First-principles data

According to PET-OMat-S (machine-learned potential), Cs₂RbInF₆ (space group No. 225) (-4.5% uniaxial strain along [111], other dimensions held) has an energy relative to the unstrained cell of 6.086 meV/atom and a uniaxial stress, positive in tension of -2.055 GPa.
At the PBEsol level, Pb₂ZrHfO₆ (space group No. 25) (-2% biaxial strain in the (001) plane) shows an electron effective mass of 0.32 m_e.
At the PBE level, VRe2Sn (space group Ama2) shows a formation energy of 0.25 eV/atom.
According to LDA, LaSc₃N₄ (space group No. 65) (Imma order with 42% unlike pairs) has an energy relative to the Cmmm order of 0.000 meV/atom.
At the PBE level, Hf₃Zr₃Ti₂O₁₆ (space group No. 5) (+1% biaxial strain in the (010) plane, other dimensions held) shows a mean distance to the nearest neighbour of 1.988 Å, a shortest distance from Ti to its first shell of neighbours of 1.846 Å and a longest distance from Ti to its first shell of neighbours of 1.921 Å.
At the PBEsol level, rhombohedral BiFeO3 (space group R3c) (remark: doubtful) shows an electron effective mass of 3.49 m_e.
According to PBE, vacancy-ordered double perovskite Rb2SnBr6 (space group Fm-3m) (-0.5% biaxial strain in the (110) plane) has an electron effective mass of 0.38 m_e.
At the LAK level, rutile HfO2 (space group P42/mnm) shows a volume of 12.6 Å³/atom. In the lab, HfO2 (P21/c) shows a volume of 11.53 Å³/atom (diffraction).
According to HSE06, La2ScAlO6 (space group I4/m) has a calculated band gap of 4.93 eV.
According to LDA, ReRu3 (space group P63/mmc) has a density of states within about 0.2 eV of the Fermi level of 0.693 states/eV per atom.
At the MACE-MPA-0+D3(BJ) (machine-learned potential) level, ZrSiO4 (space group P4/nbm) shows a volume of 10.0 Å³/atom. In experiments on ZrSiO4 (I41/amd), the volume is 10.94 Å³/atom (diffraction).
According to MACE-MPA-0 (machine-learned potential), Hf₂Au₃Ga₃ (space group No. 38) (-1.6% uniaxial strain along [001]) has an energy relative to the unstrained cell of 0.623 meV/atom and a uniaxial stress, positive in tension of -0.780 GPa.
At the r²SCAN level, NiAs-type chromium monotelluride (space group No. 194) shows a density of states within about 0.2 eV of the Fermi level of 0.412 states/eV per atom, a mean Fermi velocity of 4.200 10⁵ m/s, a spin polarisation near the Fermi level of 47.03 % and a largest spin moment on one atom of 3.813 μB. In experiments on it, the ordered moment is 2.45 μB (NiAs type, for Cr).
At the PBE level, OsAgS₃ (space group No. 161) (+1% biaxial strain in the (0001) plane) shows a calculated band gap of 0.00 eV.
According to SevenNet-0 (machine-learned potential), LiBiTi₂O₆ (space group No. 25) (+2.4% uniaxial strain along [100]) has an energy relative to the unstrained cell of 1.644 meV/atom and a uniaxial stress, positive in tension of 1.961 GPa.
At the PBE level, TaW₃Si₈ (space group No. 47) (+3% biaxial strain in the (001) plane, other dimensions held) shows a density of states within about 0.4 eV of the Fermi level of 0.228 states/eV per atom, an energy relative to the unstrained cell of 36.23 meV/atom and a mean in-plane stress, positive in tension of 12.96 GPa.
According to PBEsol0, CdHgSe₂ (space group No. 115) (-0.5% biaxial strain in the (001) plane) has a calculated band gap of 0.89 eV.
According to PBE+D4, beta-silicon carbide (remark: doubtful: the result may have an error that comes from the set-up or the analysis) has an electron effective mass of 0.29 m_e. Experimentally, it has an electron mass of 0.32 m_e (3C, conductivity).
According to r²SCAN, SrCaZr2O6 (space group Imm2) (on the lattice of SrCaRu2O6) has a mean distance to the nearest neighbour of 2.063 Å and a mean distance from the Zr site to its 6 nearest neighbours of 2.022 Å.
According to PBE, ScPb₂NbO₆ (space group No. 38) (-1% biaxial strain in the (100) plane) has a calculated band gap of 2.85 eV. In the lab, unstrained ScPb2NbO6 (alloy, Pm-3m) shows a band gap of 3.2 eV (optical absorption edge).
According to PBEsol, BiSb (bismuth antimonide) (space group No. 160) has a volume of 33.7 Å³/atom.
According to vdW-DF-cx, HfSiTe (hafnium silicon telluride) (space group No. 129) has a volume of 21.7 Å³/atom. When it is measured, the volume is 21.84 Å³/atom (diffraction).
According to PBE, LiNiO₆I (space group No. 149) has a lowest optical phonon at the zone centre (negative if imaginary) of 149.2 cm⁻¹.
According to r²SCAN, NbNiCu2 (space group F-43m) has a volume of 12.8 Å³/atom.
According to r²SCAN, BaCaTi2O6 (space group P4/mmm) (+4.5% biaxial strain in the (110) plane, other dimensions held) has an electron effective mass of 0.67 m_e.
At the PBE+SOC level, K2Sr8Si3S5 (space group Fmm2) (at 0.5 GPa) (remark: doubtful: the average over energy may be far from the value at the Fermi level itself, and can even change the other way) shows a density of states within about 0.4 eV of the Fermi level of 0.470 states/eV per atom.
At the r²SCAN+D3(BJ) level, wurtzite cadmium telluride (space group No. 186) shows an elastic constant C33 of 72.44 GPa, an elastic constant C44 of 11.20 GPa, a Poisson's ratio (Hill average) of 0.356, a longitudinal speed of sound in a polycrystal of 3.234 km/s, a transverse speed of sound in a polycrystal of 1.531 km/s and an elastic Debye temperature of 157.2 K. In experiments on CdTe (F-43m), the Debye temperature is 160.8 K (from elastic constants, limit T to 0 K). In experiments on CdTe (zincblende, F-43m), the Poisson's ratio is 0.41, the longitudinal speed of sound is 3.4 km/s (300 K) and the transverse speed of sound is 1.7 km/s (300 K).
At the rigid-ion Morse (force field) level, Mg6ZnO7 (space group C2/m) shows a shear modulus (Hill average) of 102.4 GPa, a Young's modulus (Hill average) of 256.2 GPa, a Poisson's ratio (Hill average) of 0.251, a longitudinal speed of sound in a polycrystal of 8.713 km/s, a transverse speed of sound in a polycrystal of 5.027 km/s and an elastic Debye temperature of 785.7 K.
According to LDA, Rb2PdTe2 (space group Immm) (+3% biaxial strain in the (001) plane) has a lattice constant a of 4.084 Å, a lattice constant b of 8.069 Å, a lattice constant c of 10.24 Å, a density of 5.244 g/cm³, a mean distance to the nearest neighbour of 3.008 Å and a shortest distance from Pd to its first shell of neighbours of 2.640 Å.
According to PBEsol, vacancy-ordered double perovskite potassium hexabromostannate (space group No. 225) (+0.8% biaxial strain in the (001) plane) has an electron effective mass of 0.29 m_e.
According to PBE, Li₇Ag₂N₃ (space group No. 166) (remark: doubtful) has a static dielectric constant of 12.0.
According to PET-MAD-S 1.6 (machine-learned potential), half-Heusler LiInSn (space group F-43m) has a formation energy of -0.31 eV/atom.